{"formula": "AlB3N3P", "sg": "Cm", "xc": "PET-OMat-S (machine-learned potential)", "shear modulus (Hill average) [GPa]": 138.3, "Young's modulus (Hill average) [GPa]": 341.3}
{"formula": "BP", "sg": "P-6m2, No. 187", "xc": "rev-vdW-DF2", "shear modulus (Hill average) [GPa]": 46.50, "Young's modulus (Hill average) [GPa]": 114.4, "energy relative to the P63/mmc structure [meV/atom]": 3.65, "Poisson's ratio (Hill average)": 0.231, "experimental value": "BP (F-43m): shear modulus 157 GPa (polycrystal, derived from nanoindentation modulus and X-ray bulk modulus), Young's modulus 362 GPa (polycrystal, nanoindentation), Poisson's ratio 0.19"}
{"formula": "In3AlP2Sb2", "sg": "Amm2, No. 38", "xc": "DFT (PBE)", "shear modulus (Hill average) [GPa]": 25.34, "Young's modulus (Hill average) [GPa]": 64.87, "Poisson's ratio (Hill average)": 0.280, "Vickers hardness (empirical estimate) [GPa]": 3.826, "longitudinal speed of sound in a polycrystal [km/s]": 4.178, "transverse speed of sound in a polycrystal [km/s]": 2.310}
{"formula": "Mg3ZnO4", "sg": "Pm-3m, No. 221", "xc": "MACE-MPA-0 (machine-learned potential)", "shear modulus (Hill average) [GPa]": 99.90, "Young's modulus (Hill average) [GPa]": 247.1, "energy relative to the R-3m structure [meV/atom]": -6.78}
{"formula": "GeO2", "sg": "P41212", "xc": "PET-MAD-S 1.6 (machine-learned potential)", "shear modulus (Hill average) [GPa]": 24.74, "Young's modulus (Hill average) [GPa]": 51.63, "elastic constant C11 [GPa]": 44.71, "elastic constant C12 [GPa]": 0.88, "elastic constant C13 [GPa]": 8.99, "elastic constant C33 [GPa]": 42.89, "experimental value": "GeO2 (amorphous, vitreous): Young's modulus 45 GPa (77 K); GeO2 (rutile structure, P42/mnm): shear modulus 150.8 GPa (298 K, isotropic average)"}
{"formula": "VHfSi2", "sg": "Pmmm, No. 47", "xc": "PET-MAD-S 1.6 (machine-learned potential)", "shear modulus (Hill average) [GPa]": 59.12, "Young's modulus (Hill average) [GPa]": 155.1, "Poisson's ratio (Hill average)": 0.311, "longitudinal speed of sound in a polycrystal [km/s]": 5.251, "transverse speed of sound in a polycrystal [km/s]": 2.748, "elastic Debye temperature [K]": 369.9}
{"formula": "LuMg2", "sg": "Fd-3m, No. 227", "xc": "MACE-MPA-0 (machine-learned potential)", "shear modulus (Hill average) [GPa]": 24.75, "Young's modulus (Hill average) [GPa]": 61.91, "elastic constant C11 [GPa]": 69.01, "elastic constant C12 [GPa]": 27.59, "elastic constant C44 [GPa]": 27.88, "Poisson's ratio (Hill average)": 0.251}
{"formula": "AuIn2Sn2", "sg": "I4/mmm, No. 139", "xc": "PET-OMAD-S (machine-learned potential)", "shear modulus (Hill average) [GPa]": 9.91, "Young's modulus (Hill average) [GPa]": 28.02, "elastic constant C11 [GPa]": 70.71, "elastic constant C12 [GPa]": 48.54, "elastic constant C13 [GPa]": 48.81, "elastic constant C33 [GPa]": 59.13}
{"formula": "zinc blende TaC", "xc": "PET-MAD-S 1.6 (machine-learned potential)", "shear modulus (Hill average) [GPa]": 79.65, "Young's modulus (Hill average) [GPa]": 213.7, "energy relative to the rocksalt structure [meV/atom]": 491.3, "experimental value": "TaC (Fm-3m): shear modulus 216 GPa (room-temperature experiment of Brown et al. 1966), Young's modulus 560 GPa"}
{"formula": "CSi13", "sg": "R3, No. 146", "xc": "PET-OMAD-S (machine-learned potential)", "shear modulus (Hill average) [GPa]": 59.85, "Young's modulus (Hill average) [GPa]": 149.3, "elastic constant C11 [GPa]": 185.8, "elastic constant C12 [GPa]": 57.84, "elastic constant C13 [GPa]": 49.97, "elastic constant C33 [GPa]": 198.4}
{"formula": "In2PSb", "sg": "P3m1, No. 156", "xc": "PET-OMat-S (machine-learned potential)", "shear modulus (Hill average) [GPa]": 20.49, "Young's modulus (Hill average) [GPa]": 53.17, "elastic constant C11 [GPa]": 72.61, "elastic constant C12 [GPa]": 33.16, "elastic constant C13 [GPa]": 22.34, "elastic constant C33 [GPa]": 94.12}
{"formula": "YIn3N4", "sg": "Pm-3m, No. 221", "xc": "PET-OMAD-S (machine-learned potential)", "shear modulus (Hill average) [GPa]": 100.2, "Young's modulus (Hill average) [GPa]": 248.3, "elastic constant C11 [GPa]": 277.9, "elastic constant C12 [GPa]": 98.98, "elastic constant C44 [GPa]": 108.1}
{"formula": "Mg3SSeTe", "sg": "Imm2, No. 44", "xc": "MACE-MPA-0 (machine-learned potential)", "shear modulus (Hill average) [GPa]": 17.21, "Young's modulus (Hill average) [GPa]": 45.97, "Poisson's ratio (Hill average)": 0.336, "longitudinal speed of sound in a polycrystal [km/s]": 4.757, "transverse speed of sound in a polycrystal [km/s]": 2.366, "elastic Debye temperature [K]": 260.2}
{"formula": "CdHgSe2", "sg": "P-4m2, No. 115", "xc": "PBE+D3", "remark": "doubtful", "shear modulus (Hill average) [GPa]": 11.60, "Young's modulus (Hill average) [GPa]": 32.25, "Poisson's ratio (Hill average)": 0.391, "longitudinal speed of sound in a polycrystal [km/s]": 3.107, "transverse speed of sound in a polycrystal [km/s]": 1.317, "elastic Debye temperature [K]": 143.9}
{"formula": "rock-salt ZrN", "sg": "Fm-3m", "xc": "PET-OMAD-S (machine-learned potential)", "shear modulus (Hill average) [GPa]": 134.1, "Young's modulus (Hill average) [GPa]": 339.1, "elastic constant C11 [GPa]": 530.4, "elastic constant C12 [GPa]": 94.75, "elastic constant C44 [GPa]": 95.86, "Poisson's ratio (Hill average)": 0.265, "experimental value": "shear modulus 160 GPa, Young's modulus 510 GPa (fcc), C11 471 GPa (295 K, neutron scattering), C12 88 GPa (rock salt), C44 138 GPa (295 K, neutron scattering), Poisson's ratio 0.25"}
{"formula": "Cr3MnGaSn", "sg": "P4mm, No. 99", "xc": "PET-OMat-S (machine-learned potential)", "shear modulus (Hill average) [GPa]": 55.03, "Young's modulus (Hill average) [GPa]": 147.2, "elastic constant C11 [GPa]": 256.4, "elastic constant C12 [GPa]": 124.6, "elastic constant C13 [GPa]": 132.1, "elastic constant C33 [GPa]": 145.7}